First-principles data

Formula; Space group; System; Theory; Result; observed
MoP; Cmcm; -; LDA; "DOS within ~0.2 eV of EF 0.596 states/eV per atom; Fermi velocity averaged over the Fermi surface 5.002 10⁵ m/s"; -
CGeSi; C2/m; -; SOGGA; DOS within ~0.2 eV of EF 0.079 states/eV per atom; -
In2B3P5; Imm2; fixed Ga2B3P5 cell; PBEsol+SOC; DOS within ~0.2 eV of EF 0.058 states/eV per atom; -
L12 Mn3Ge; -; -; r²SCAN+SOC; "DOS within ~0.2 eV of EF 0.614 states/eV per atom; highest spin moment of any atom 3.191 μ_B; max. abs. orbital moment on a single atom 0.003 μ_B"; ordered moment = 0.87 μB (powder, for Mn, saturation magnetisation per Mn)
TaPt; P4/nmm; -; PBEsol; "DOS within ~0.2 eV of EF 0.466 states/eV per atom; Fermi velocity averaged over the Fermi surface 5.558 10⁵ m/s; arithmetic mean of the Voigt and Reuss shear moduli 89.18 GPa; E_Hill 239.5 GPa; isotropically averaged Drude plasma energy 5.148 eV; intraband plasma energy for polarisation parallel to the basal plane 5.604 eV"; -
BaCo2Ge2; I4/mmm; fixed CaCo2Ge2 cell; LDA+U; DOS within ~0.2 eV of EF 0.569 states/eV per atom; -
BaRuAs; P4/nmm; -; r2SCAN; DOS within ~0.2 eV of EF 0.601 states/eV per atom; -
Mg2La3Ga; Cmmm; -; r2SCAN; "DOS within ~0.2 eV of EF 0.965 states/eV per atom; isotropically averaged Drude plasma energy 2.502 eV; ρ0λ averaged over transport directions 23.44 10⁻¹⁶ Ω m²"; -
ordered Hf0.5Zr0.5As0.5P0.5; R3m; -; LAK; DOS within ~0.2 eV of EF 0.124 states/eV per atom; -
MnP-type WP; -; biaxial ε∥ = +4.5%, (001) plane; vdW-DF3-opt2; "DOS within ~0.2 eV of EF 0.522 states/eV per atom; E_strain 48.38 meV per atom; mean in-plane stress (negative in compression) 11.08 GPa"; -
Mg4CuTl; I422; -; PBEsol; DOS within ~0.2 eV of EF 0.391 states/eV per atom; -
Nb2Al3; Fdd2; -; HISS+SOC; DOS within ~0.2 eV of EF 0.439 states/eV per atom; -